Simulation summary

* Gd2Zr2O7 (Fd-3m): DFT (r2SCAN) largest atomic moment 6.86 μB, magnetisation 0.00 T, lead of parallel spins over the best other order -2 meV per magnetic atom
* MnZr₃(P₂O₇)₄ (P1): DFT (r2SCAN) (remark: the magnetic order is undecided) largest atomic moment 2.39 μB, magnetisation 0.06 T, lead of parallel spins over the best other order 0.0 meV per magnetic atom
* La15YCu16O48 (Cm): r2SCAN+U largest atomic moment 0.80 μB, magnetisation 0.00 T
* Fe7Ge (I4/mmm): DFT (r2SCAN) largest atomic moment 2.91 μB, magnetisation 2.23 T, size of the spin polarisation at Fermi level 32 %, lead of parallel spins over the best other order 49 meV per magnetic atom
* MnPt₂Al₄ (R-3m): r2SCAN+rVV10 largest atomic moment 3.63 μB, magnetisation 0.00 T, size of the spin polarisation at Fermi level 0.00 %, lead of parallel spins over the best other order -24 meV per magnetic atom
* TbTi₂Ga₄ (I4/mmm): DFT (r2SCAN) (remark: 4f moments left out) largest atomic moment 0.77 μB, magnetisation 0.00 T, size of the spin polarisation at Fermi level 0.00 %, lead of parallel spins over the best other order -13 meV per magnetic atom
* CaGd₄O₇ (C2/m): DFT (r2SCAN) largest atomic moment 6.85 μB, magnetisation 0.00 T, lead of parallel spins over the best other order -3 meV per magnetic atom
* NaV6Se8 (R-3): r2SCAN+rVV10 largest atomic moment 1.60 μB, magnetisation 0.00 T, size of the spin polarisation at Fermi level 0.00 %, lead of parallel spins over the best other order -84 meV per magnetic atom
* Ce₃Bi₂S (P-3m1): DFT (r2SCAN) (remark: the magnetic order is undecided) largest atomic moment 1.10 μB, magnetisation 0.09 T, size of the spin polarisation at Fermi level 25 %
* Gd₂MoO₆ (I4₁/acd): r2SCAN+U largest atomic moment 6.85 μB, magnetisation 0.00 T, lead of parallel spins over the best other order -4 meV per magnetic atom
* Sr₂Fe₂O₇ (Fd-3m): DFT (r2SCAN) (remark: the magnetic order is undecided) largest atomic moment 2.59 μB, magnetisation 0.53 T, size of the spin polarisation at Fermi level 99 %, lead of parallel spins over the best other order 2 meV per magnetic atom
* CeAg₂In (Fm-3m): DFT (r2SCAN) (remark: the magnetic order is undecided) largest atomic moment 0.99 μB, magnetisation 0.00 T, size of the spin polarisation at Fermi level 0.00 % [experimental value: ordered moment 0.95 μB (L21 Heusler, for Ce, 2 K, neutron diffraction)]
* Cr₄SiS₈ (F-43m): DFT (r2SCAN) largest atomic moment 2.72 μB, magnetisation 0.00 T, lead of parallel spins over the best other order -14 meV per magnetic atom
* PbCo₇B₁₆O₃₂ (C2): r2SCAN+U largest atomic moment 2.66 μB, magnetisation 0.08 T, lead of parallel spins over the best other order -3 meV per magnetic atom
* LiMo₃O₈ (C2/m): DFT (r2SCAN) largest atomic moment 1.47 μB, magnetisation 0.00 T, lead of parallel spins over the best other order -26 meV per magnetic atom
* Mn₃Fe (P4/mmm): DFT (r2SCAN) largest atomic moment 3.78 μB, magnetisation 1.10 T, size of the spin polarisation at Fermi level 76 %, lead of parallel spins over the best other order -156 meV per magnetic atom
* Sc₄C₂Se (R-3m): DFT (r2SCAN) (remark: the magnetic order is undecided) largest atomic moment 0.04 μB, magnetisation 0.03 T, size of the spin polarisation at Fermi level 45 %
* Ba2BiFeSe5 (Pnma): r2SCAN+rVV10 largest atomic moment 3.49 μB, magnetisation 0.00 T, lead of parallel spins over the best other order -28 meV per magnetic atom
* Fe6Al2B (P-62m): DFT (r2SCAN) largest atomic moment 2.62 μB, magnetisation 1.63 T, size of the spin polarisation at Fermi level 67 %, lead of parallel spins over the best other order 44 meV per magnetic atom
* Y₃C₂ (Fddd): r2SCAN+rVV10 (remark: the magnetic order is undecided) largest atomic moment 0.05 μB, magnetisation 0.11 T, size of the spin polarisation at Fermi level 46 %
* USbAs (P4/nmm): r2SCAN+rVV10 largest atomic moment 2.08 μB, magnetisation 0.00 T, size of the spin polarisation at Fermi level 0.00 %, lead of parallel spins over the best other order -21 meV per magnetic atom
* LiNiN (Pmc2₁): DFT (r2SCAN) largest atomic moment 0.83 μB, magnetisation 0.00 T, lead of parallel spins over the best other order -92.6 meV per magnetic atom
* Ba₂CoO₄ (I4/mmm): DFT (r2SCAN) largest atomic moment 2.22 μB, magnetisation 0.00 T, size of the spin polarisation at Fermi level 0.00 % [experimental value: Ba2CoO4 (P21/c): ordered moment 2.69 μB (for Co, at 5 K, by neutron diffraction, on a single crystal)]
* rock-salt CrN: r2SCAN+U largest atomic moment 2.45 μB, magnetisation 0.00 T, lead of parallel spins over the best other order -197 meV per magnetic atom [experimental value: ordered moment 2.4 μB (for Cr, in the orthorhombic phase below the Néel point, by neutron diffraction)]